First-principles data

InGa2P3 (space group I-4m2) (at 8 GPa) was studied in GFN1-xTB (tight binding) (remark: without LO-TO splitting), where its highest optical phonon frequency at Γ equals 400 cm⁻¹. MgHg$_5$Se$_4$Te$_2$ (space group P31m) was studied in PET-OMat-S+D3(BJ) (machine-learned potential) (remark: without LO-TO splitting), where its highest optical phonon frequency at Γ equals 264 cm⁻¹. Sr$_2$Ga$_3$Al$_4$Si (space group P$\bar{4}$m2) was studied in GGA-PBEsol (remark: without LO-TO splitting), where its highest optical phonon frequency at Γ equals 336 cm⁻¹. Cu$_2$AgZn (space group P4/mmm) (on the lattice of Pd2AgZn) was studied in LDA (remark: without LO-TO splitting), where its highest optical phonon frequency at Γ equals 202 cm⁻¹. In the lab, NiSi (Pnma) shows a highest zone-centre phonon of 398 cm⁻¹ (film, Raman scattering at room temperature). B31 nickel monosilicide (+2% uniaxial strain along [100], other dimensions held) was studied in GGA-PBEsol (remark: without LO-TO splitting), where its highest optical phonon frequency at Γ equals 402 cm⁻¹. Within r²SCAN, AgSnSb (space group F$\bar{4}$3m) (+2.25% uniaxial strain along [001]) (remark: without LO-TO splitting) is found to have a highest optical phonon frequency at Γ of 105 cm⁻¹. NaCd$_2$InSe$_3$S (space group Cm) was studied in GGA-PBEsol (remark: without LO-TO splitting), where its highest optical phonon frequency at Γ equals 298 cm⁻¹. SnGe$_9$Si$_2$ (space group P3m1) was studied in r²SCAN (remark: without LO-TO splitting), where its highest optical phonon frequency at Γ equals 387 cm⁻¹.